MoWS2Se2 (P-6m2) / PBE+D3(BJ) / hole mass (harmonic mean over directions): 0.753 m_e
GaAl3O6 (gallium aluminum oxide) (R3), +3% strain applied along the [0001] axis / GW (G0W0@PBE) / calculated band gap: 7.10 eV [observed: GaAl3O6 (alloy, R-3c): band gap = 7.88 eV (film, XPS energy-loss onset)]